DFT (r2SCAN) predicts that rhombohedral RuMoN$_2$ (R$\bar{3}$m) has a density of states N(E) averaged over approximately E$_F$ ± 0.2 eV of 0.728 states/eV per atom and an average v$_F$ of 4.481 10⁵ m/s. HSEsol predicts that rhombohedral Cs$_4$PbCl$_6$ (R$\bar{3}$c) (-2.4% biaxial strain in (11$\bar{2}$0), no Poisson relaxation) has a computed bandgap of 5.1 eV. Measurements on unstrained Cs4PbCl6 (R-3c) find an optical gap of 4.37 eV (optical absorption). DFT (PBEsol) gives tetragonal Cd$_5$Se$_4$Te (I$\bar{4}$m2) a ρ of 5.683 g/cm^3, an average nearest-neighbour interatomic distance of 2.660 Å, an a of 4.379 Å, a c lattice constant of 30.65 Å and a mean Cd-site bond distance (CN = 4) of 2.673 Å. r²SCAN+D3(BJ)-ATM predicts that YbSe (Fm-3m) (on the lattice of YbS) has a computed bandgap of 0.0 eV. Experiment gives unstrained YbSe (Fm-3m) a band gap of 1.45 eV (upper end of a quoted experimental range). PET-MAD-S 1.6 (machine-learned potential) gives trigonal Ga$_8$P$_3$As$_2$Sb$_3$ (P3m1) a G$_H$ of 37.98 GPa, a modulus of elasticity (Hill average) of 94.59 GPa, an elastic stiffness constant C$_{11}$ of 113.9 GPa, an elastic stiffness constant C$_{12}$ of 39.57 GPa, an elastic stiffness constant C$_{13}$ of 27.03 GPa and an elastic stiffness constant C$_{33}$ of 142.4 GPa. DFT (PBEsol) predicts that trirutile-type magnesium tantalate (at a pressure of 8 GPa) (remark: without LO-TO splitting) has a highest optical phonon frequency at Γ of 914 cm-1. r²SCAN+D3(BJ) gives normal spinel magnesium aluminum oxide a heat of formation of -3.4 eV atom⁻¹. Experimentally, it has a formation enthalpy of -552.6 kcal/mol (spinel, 298.15 K, equilibrium). HSE06@PBE gives a freestanding sheet of stannous oxide (+1.5% uniaxial strain along the shortest lattice vector) a VBM depth below vacuum of 6.1 eV.